Simulation summary

1. RaCd₂Sb₂ (P3̄m1, no. 164), 4 GPa: HSE lattice parameter along the a axis 4.719 angstrom, lattice parameter c 8.090 angstrom, theoretical density 7.389 g/cm^3, mean nearest-neighbor separation 2.977 angstrom, minimum distance from Sb to its nearest neighbors 2.852 angstrom, distance from antimony to the furthest atom in its first coordination sphere 2.932 angstrom
2. TiMo2Co (Imm2): r²SCAN lattice parameter along the a axis 3.157 angstrom, lattice parameter b 4.362 angstrom, lattice parameter c 8.466 angstrom, theoretical density 8.509 g/cm^3, mean nearest-neighbor separation 2.617 angstrom
3. KSrHgSb (F-43m): r²SCAN lattice parameter along the a axis 8.103 angstrom, theoretical density 5.606 g/cm^3, mean nearest-neighbor separation 3.509 angstrom
4. SnBi₂Te₄ (R3̄m, no. 166): r2SCAN+rVV10 lattice parameter along the a axis 4.414 angstrom, lattice parameter c 42.48 angstrom, theoretical density 7.278 g/cm^3, mean nearest-neighbor separation 3.099 angstrom; vs observed: a = 4.404 Å (trigonal), density 7.49 g/cm³ (trigonal, calculated from lattice parameters)
5. Tl₂PbI₄ (C2/m, no. 12): HSE lattice parameter along the a axis 15.86 angstrom, lattice parameter b 4.641 angstrom, lattice parameter c 10.05 angstrom, theoretical density 5.915 g/cm^3, mean nearest-neighbor separation 3.305 angstrom, cell angle beta (conventional cell) 121.5 °
6. Nb₂Au (P4/nmm, no. 129): r²SCAN lattice parameter along the a axis 3.378 angstrom, lattice parameter c 9.370 angstrom, theoretical density 11.89 g/cm^3, mean nearest-neighbor separation 2.834 angstrom
7. Lu₂PbI₂ (R3̄m, no. 166), -2.25% (0001) biaxial strain: r2SCAN+D3(BJ) lattice parameter along the a axis 4.217 angstrom, lattice parameter c 31.96 angstrom, theoretical density 8.207 g/cm^3, mean nearest-neighbor separation 3.014 angstrom, minimum distance from Pb to its nearest neighbors 2.956 angstrom, distance from lead to the furthest atom in its first coordination sphere 2.956 angstrom
8. KAuS (Cmcm, no. 63): GGA-PBEsol lattice parameter along the a axis 6.251 angstrom, lattice parameter b 7.865 angstrom, theoretical density 5.583 g/cm^3, mean nearest-neighbor separation 2.601 angstrom; vs observed: a = 6.304, b = 7.85, c = 6.52 Å (diffraction, on the paper's own axes)